Computed values

When MnNi$_9$PdPt (P4mm) is calculated with MACE-MPA-0 (machine-learned potential), the mean atomic volume is 11.9 A^3/atom.
When BaGe$_2$Zr (Pmn2$_1$) is calculated with PBEsol, the mean atomic volume is 24.1 A^3/atom.
We ran PBEsol on Mg$_3$O$_8$Zn$_5$ (Pm) and found that its mean atomic volume is 11.9 A^3/atom.
When B2 MgPd is calculated with PET-MAD-S 1.6 (machine-learned potential), the mean atomic volume is 15.7 A^3/atom. In the lab, it shows a volume of 15.78 Å³/atom (diffraction).
When MoSi$_8$W$_3$ (C2/m) (10 GPa) is calculated with PBEsol, the mean atomic volume is 12.9 A^3/atom.
We ran MACE-MPA-0 (machine-learned potential) on BeSeTeZn (P3m1) and found that its mean atomic volume is 23.3 A^3/atom.
We ran PBE on Br$_3$PSc$_2$ (P4/mmm) and found that its mean atomic volume is 25.7 A^3/atom.
We ran PET-MAD-S 1.6 (machine-learned potential) on AuCl$_6$Cs$_2$P (P4/mmm) and found that its mean atomic volume is 27.8 A^3/atom.
We ran PBE on Ga$_5$TiV (Pmc2$_1$) ((010) plane strained biaxially by -1%) and found that its mean atomic volume is 15.9 A^3/atom.
When GaN$_2$Sc (P4/mmm) ((001) plane strained biaxially by +3%) is calculated with PBE, the mean atomic volume is 11.2 A^3/atom.
When MoS$_2$Te$_2$W (P-6m2) is calculated with rev-vdW-DF2, the mean atomic volume is 21.3 A^3/atom.
When Ba$_2$O$_6$TiZr (P4/mmm) (ε_[110] = -1%, uniaxial) is calculated with PET-OMAD-S (machine-learned potential), the mean atomic volume is 13.5 A^3/atom.
When Ba$_2$MnO$_6$V (P4/mmm) is calculated with PBEsol, the mean atomic volume is 11.8 A^3/atom.
When rock-salt CHf (20 GPa) is calculated with r2SCAN, the mean atomic volume is 11.6 A^3/atom.
When Ga5As4Sb (Imm2) (+1% biaxial strain in the (010) plane) is calculated with CHGNet 0.3.0 (machine-learned potential), the mean atomic volume is 25.1 A^3/atom.
When rock-salt AsY is calculated with PW91, the mean atomic volume is 24.7 A^3/atom. When AsY (Fm-3m) is measured, the volume is 24.21 Å³/atom (diffraction).
We ran LDA on AsNb$_4$P$_3$ (C2) and found that its mean atomic volume is 15.7 A^3/atom.
We ran PBEsol on Ba2PbGeF12 (C2/m) (-4.5% uniaxial strain along [010]) and found that its mean atomic volume is 14.8 A^3/atom.
We ran PBEsol on Nb$_3$W (Pmma) and found that its mean atomic volume is 16.9 A^3/atom.
We ran SevenNet-l3i5 (machine-learned potential) on Ba$_2$BiNbO$_6$ (P4/mmm) and found that its mean atomic volume is 16.4 A^3/atom.
When ScInN2 (C2/m) (+2% biaxial strain in the (001) plane) is calculated with PET-MAD-S 1.6 (machine-learned potential), the mean atomic volume is 12.3 A^3/atom.
We ran rigid-ion Morse (force field) on O$_4$SiTi (Cmmm) (ε_[100] = +2.4%, uniaxial) and found that its mean atomic volume is 9.5 A^3/atom.
When cubic perovskite BaMoO$_3$ is calculated with PBE, the mean atomic volume is 13.4 A^3/atom.
We ran PET-OMat-S (machine-learned potential) on Mn$_2$Ni$_5$Pt (Cmmm) (ε_[100] = +1%, uniaxial) and found that its mean atomic volume is 12.0 A^3/atom.
When MgO$_3$Pb (R3c) is calculated with r2SCAN+rVV10, the mean atomic volume is 11.9 A^3/atom.
We ran PBE+D3(BJ) on portlandite CaH$_2$O$_2$ ((0001) plane strained biaxially by -0.75%) and found that its mean atomic volume is 10.5 A^3/atom. In the lab, unstrained CaH2O2 (P-3m1) shows a volume of 11.04 Å³/atom (diffraction).
We ran rev-vdW-DF2 on B$_3$N$_4$Sb (P-6m2) and found that its mean atomic volume is 11.3 A^3/atom.
When Sn (Pm-3m) is calculated with optB88-vdW, the mean atomic volume is 31.2 A^3/atom. Measurements on Sn (I41/amd) find a volume of 27.06 Å³/atom (298 K, diffraction).
When AsTe (Fm-3m) (ε_[111] = +2.4%, uniaxial) is calculated with PBE, the mean atomic volume is 26.1 A^3/atom.
When β-NaS (P63/mmc) (-1% uniaxial strain along [0001]) is calculated with CHGNet 0.3.0 (machine-learned potential), the mean atomic volume is 23.0 A^3/atom. When unstrained NaS (R-3m) is measured, the volume is 26.23 Å³/atom (diffraction).
When 2H-Se$_2$W ((0001) plane strained biaxially by +1%) is calculated with PBE+D3(BJ), the mean atomic volume is 20.2 A^3/atom. Experimentally, unstrained Se2W (P63/mmc) has a volume of 20.26 Å³/atom (diffraction).
We ran vdW-DF2 on CoCu$_3$ (R-3m) ((11-20) plane strained biaxially by -1.5%) and found that its mean atomic volume is 12.5 A^3/atom.